DFT results

Task: estimate the PET-MAD-S 1.6 (machine-learned potential) result for Hg2SSe (P3m1) (+1% [0001] uniaxial strain).
Answer: volume 28 Å³/atom

Task: estimate the revPBE result for beta-Co.
Answer: elastic constant C12 154.4 GPa, elastic constant C44 127.2 GPa, largest spin moment on one atom 1.703 μB, Poisson's ratio (Hill average) 0.300, longitudinal speed of sound in a polycrystal 5.862 km/s and transverse speed of sound in a polycrystal 3.134 km/s
Measurements on it find a C12 of 160 GPa (298 K), a C44 of 92 GPa (298 K) and a Poisson's ratio of 0.337 (β (fcc), 298 K). Measurements on Co (P63/mmc) find a transverse speed of sound of 3.04 km/s. Measurements on Co (cubic close-packed (fcc), nanocrystalline, Fm-3m) find an ordered moment of 1.8 μB (film, 21.6 nm, for Co, 300 K, SQUID magnetometry). Measurements on Co (hcp, P63/mmc) find a longitudinal speed of sound of 5730 m/s, or 5.73 km/s (293 K).

Q: What does revPBE+D3(BJ) give for In5N2Sb3 (I-4m2) (+0.8% biaxial strain in the (001) plane)?
A: The density of states within about 0.2 eV of the Fermi level is 0.353 states/eV per atom.

Task: estimate the DFT-PBE result for Li2TaVO6 (R-3).
Answer: shear modulus (Hill average) 97.41 GPa, Young's modulus (Hill average) 240.0 GPa, elastic constant C11 270.8 GPa, elastic constant C12 51.10 GPa and elastic constant C13 106.8 GPa

Q: What does DFT-PBE give for GaAlO3 (Pm-3m)?
A: The volume is 10 Å³/atom.

Task: estimate the PET-OMAD-S (machine-learned potential) result for GeBiSbSe4 (I-4m2) (at 4 GPa).
Answer: volume 24 Å³/atom

Task: estimate the DFT-r2SCAN result for 2H-SiGe (initialized in the wurtzite phase) (remark: doubtful: it includes the strain energy of another functional's geometry).
Answer: energy relative to the P63mc structure -1.50 meV/atom

Q: What does rigid-ion Morse (force field) give for Zn2Sn3O8 (P6_3mc) ((0001) in-plane biaxial strain of -3%, no out-of-plane cell relaxation)?
A: The energy relative to the unstrained cell is 30.19 meV/atom and the mean in-plane stress, positive in tension is -14.37 GPa.